Calculated properties

HfZrSn2S8, (100)-oriented film, slab thickness of about 12 Å by HSE06 hybrid DFT => calculated lowest direct bandgap 1.319 eV
BaCaS2 [P63/mmc], (11-20) surface, 6.2 Å film by HSE06 hybrid DFT => calculated lowest direct bandgap 2.677 eV
monoclinic Sr5SnSe6 (010) surface [C2/m], film thickness 19.6 Å by DFT-LDA => calculated lowest direct bandgap 2.228 eV
rhombohedral Cd3ZnS4 (11-20) surface [R3m], film thickness 8.1 Å by BEEF-vdW => calculated lowest direct bandgap 1.867 eV
TlI-type thallous bromide, 2D sheet, 1-layer by HSE06 hybrid DFT => calculated lowest direct bandgap 3.857 eV; vs lab value: bulk TlBr (Pm-3m): smallest direct gap = 3.05 eV (optical)
monoclinic CdGeO3 (cadmium metagermanate) [C2/c], (001) surface plane, film thickness 5.3 Å by HSE06 hybrid DFT => calculated lowest direct bandgap 2.963 eV
trigonal GaAl2N3 (10-10) surface [P31m], film thickness 9.4 Å by HSE06 hybrid DFT => calculated lowest direct bandgap 3.850 eV; vs lab value: GaAl2N3 (alloy, P63mc): band gap = 4.87 eV (film, optical transmittance and reflectance)
orthorhombic CoPTe (010) surface [Pca21], film thickness 17.4 Å by LAK => calculated lowest direct bandgap 0.864 eV